Simulation summary

* hexagonal BaPd2Si (P63/mmc), using the BaCu2Si cell parameters: PBEsol DOS within ~0.2 eV of E_F 0.599 states/eV per atom
* trigonal AgCu8 (P-31m), -0.5% uniaxial strain parallel to [1-100]: r²SCAN (remark: doubtful: the k-mesh, or the interpolation on it, may be too coarse) DOS within ~0.2 eV of E_F 0.249 states/eV per atom
* orthorhombic PtCu (Pmmn): LDA DOS within ~0.2 eV of E_F 0.529 states/eV per atom, Fermi velocity averaged over the Fermi surface 5.510 10⁵ m/s
* tetragonal TaW6Ti (P4/mmm): LDA DOS within ~0.2 eV of E_F 0.549 states/eV per atom
* tetragonal YIr2Si2 (P4/nmm), -2.4% uniaxial strain parallel to [001]: revTPSS DOS within ~0.2 eV of E_F 0.476 states/eV per atom
* tetragonal Ti2Nb3Ru5 (P4/mmm), +3% shear, axes [001] and [110]: PBEsol DOS within ~0.2 eV of E_F 0.911 states/eV per atom, E_strained − E_unstrained 3.422 meV/atom, σ_shear 2.527 GPa
* YGaSn (P6/mmm): PBEsol+SOC DOS within ~0.2 eV of E_F 0.463 states/eV per atom
* Cu2Se3 (Cmcm): rev-vdW-DF2 DOS within ~0.2 eV of E_F 0.498 states/eV per atom
* monoclinic Na2ScTiSe4 (P2/m): r²SCAN (remark: doubtful: the cells may be in different spin or electronic states, so their differences needn't come from the stated change) DOS within ~0.2 eV of E_F 0.404 states/eV per atom
* tetragonal NbCo4Mo5 (P4/mmm), using the NbW4Mo5 cell parameters: PBEsol DOS within ~0.2 eV of E_F 1.394 states/eV per atom, spin polarization near E_F -16.24 %, highest spin magnetic moment among all atomic sites 1.621 Bohr magnetons
* TiSe2 (R-3m), at 2 GPa: LDA DOS within ~0.2 eV of E_F 0.330 states/eV per atom, Fermi velocity averaged over the Fermi surface 3.894 10⁵ m/s
* TiRh (P4/mmm), +4.5% shear strain between [100] and [001]: LDA DOS within ~0.2 eV of E_F 1.180 states/eV per atom, Fermi velocity averaged over the Fermi surface 3.654 10⁵ m/s, E_strained − E_unstrained 4.664 meV/atom, σ_shear 2.624 GPa
* Cu2Ga2Sn (P-3m1), on the lattice of Rh2Ga2Sn: PBEsol DOS within ~0.2 eV of E_F 0.344 states/eV per atom
* monoclinic Mo2PtS6 (C2/m), at 6 GPa: rVV10 DOS within ~0.2 eV of E_F 0.319 states/eV per atom
* rhombohedral Co2Pd2Ni3 (R3m): PBEsol DOS within ~0.2 eV of E_F 1.302 states/eV per atom, spin polarization near E_F -68.20 %, highest spin magnetic moment among all atomic sites 1.813 Bohr magnetons
* orthorhombic MnRhPtNi (Pmmm): OFR2 DOS within ~0.2 eV of E_F 1.000 states/eV per atom, Fermi velocity averaged over the Fermi surface 3.024 10⁵ m/s, spin polarization near E_F 40.67 %, highest spin magnetic moment among all atomic sites 3.273 Bohr magnetons
* TiFe5Co3 (Imm2): r²SCAN (remark: doubtful) DOS within ~0.2 eV of E_F 0.436 states/eV per atom, spin polarization near E_F -22.48 %, highest spin magnetic moment among all atomic sites 2.871 Bohr magnetons
* hexagonal ReIr3 (P63/mmc): LDA (remark: doubtful) DOS within ~0.2 eV of E_F 0.784 states/eV per atom
* rhombohedral MgSn2P2 (R-3m): r²SCAN DOS within ~0.2 eV of E_F 0.250 states/eV per atom, Hill-averaged shear modulus G_H 32.15 GPa, Young's modulus E in the Hill approximation 80.54 GPa, C11 108.4 GPa, C12 45.86 GPa, C13 29.44 GPa
* tetragonal YbMn2Ge2 (I4/mmm): MS-B86bl (remark: not the ground state; 4f moments left out) DOS within ~0.2 eV of E_F 0.470 states/eV per atom, spin polarization near E_F -36.66 %, highest spin magnetic moment among all atomic sites 2.537 Bohr magnetons [lab value: ordered moment 3.03 μB (powder, for Mn, 10 K, neutron diffraction)]
* trigonal HfNb2Si2C5 (P3m1): HSE06 DOS within ~0.2 eV of E_F 0.267 states/eV per atom
* hexagonal La4InGaN2 (P-6m2), using the Sc4InGaN2 cell parameters: LDA DOS within ~0.2 eV of E_F 0.737 states/eV per atom
* L12 FePt3 (Pm-3m), +1.6% uniaxial strain along [111], other dimensions held: mBEEF (remark: not the ground state) DOS within ~0.2 eV of E_F 0.842 states/eV per atom, Fermi velocity averaged over the Fermi surface 4.066 10⁵ m/s, spin polarization near E_F -20.75 %, highest spin magnetic moment among all atomic sites 3.513 Bohr magnetons, E_strained − E_unstrained 4.442 meV/atom, uniaxial stress (tension positive) 6.218 GPa [lab value: unstrained FePt3 (Cu3Au type, Pm-3m): ordered moment 3.3 μB (for Fe, 0 K, saturation moment)]
* hexagonal AlB2 (P6/mmm), +3.6% shear, axes [11-20] and [1-100]: HSE06 DOS within ~0.2 eV of E_F 0.107 states/eV per atom